* YLiOSe (P3m1, #156): GW (G₀W₀@PBE) calculated Eg 3.0 eV
* cubic BaNbO3: PBE calculated Eg 0.0 eV
* Y2AlP3 (P-6m2): PBEsol calculated Eg 0.0 eV
* ScAl5N6 (R3, #146): HSE06 calculated Eg 5.3 eV
* barium titanate (Pm-3m, #221), on the lattice of SrTiO3: GW (G₀W₀@PBE) calculated Eg 3.1 eV [lab value: unstrained BaTiO3 (Pm-3m): band gap = 3.41 eV (thermal gap from high-temperature equilibrium conductivity (above 600 C), conductivity minimum vs PO2)]
* In2AlPAs2 (Cm), at 2 GPa: HSE06@PBE calculated Eg 1.3 eV
* rhombohedral lanthanum ferrite: PBE (remark: doubtful) calculated Eg 0.9 eV
* Be4ReGa (F-43m, #216), +3% uniaxial strain along [111]: vdW-DF calculated Eg 0.0 eV
* silicon carbide (P6_3/mmc, #194): r2SCAN calculated Eg 1.0 eV [lab value: SiC (8H, P63mc): band gap = 2.86 eV (indirect, exciton gap)]
* boron nitride (Fmm2, #42), +1.5% biaxial strain in the (010) plane, other dimensions held: HSE06@PBE calculated Eg 4.6 eV [lab value: unstrained BN (hexagonal, P63/mmc): band gap = 5.8 eV (direct)]
* anatase-type ZrO2 (I41/amd), -1.5% uniaxial strain along [001]: GW (G₀W₀@PBEsol) calculated Eg 5.7 eV [lab value: unstrained ZrO2 (P21/c): band gap = 5.3 eV]
* Ag3ClBr2 (P-6m2, #187): HSE06@PBE calculated Eg 2.0 eV
* 2H-tungsten diselenide: PBE calculated Eg 0.9 eV [lab value: band gap = 1.2 eV (indirect)]
* Na2LaYO4 (C2/m, #12), -3% uniaxial strain along [100]: HSE06@PBE calculated Eg 5.6 eV
* ordered ZnGe0.5Si0.5N2 (Pc, #7), +3% biaxial strain in the (010) plane: revPBE+D3(BJ) calculated Eg 2.4 eV
* HfCoRuSi2 (Cmme): PBEsol calculated Eg 0.0 eV
* LaYAl2O6 (R32, #155), -2.4% biaxial strain in the (0001) plane, other dimensions held: PBE calculated Eg 4.5 eV
* Sr2MgB2O6 (C2/m, #12): WC calculated Eg 4.5 eV [lab value: optical gap = 7.21 eV (single crystal, UV cut-off edge in transmission)]
* corundum-type gallium oxide, -1.5% biaxial strain in the (0001) plane: optB88-vdW calculated Eg 2.9 eV [lab value: unstrained Ga2O3 (α, corundum, R-3c): band gap = 5.1 eV]
* ordered Ga0.5Al0.5As0.5P0.5 (Pmm2, #25): GW (G₀W₀@PBE) (remark: doubtful: the result may have an error that comes from the set-up or the analysis) calculated Eg 1.8 eV
* ordered Ta0.5Nb0.5As (Imm2, #44), +2.4% biaxial strain in the (100) plane: LAK calculated Eg 0.0 eV
* SnHfS3 (Pnma, #62): RPBE calculated Eg 0.9 eV
* TiSnS4 (P3m1), -1% biaxial strain in the (0001) plane: LDA calculated Eg 0.2 eV
* AgBiPCl (Pmn2_1, #31), +1.5% uniaxial strain along [100]: r²SCAN+rVV10 calculated Eg 0.7 eV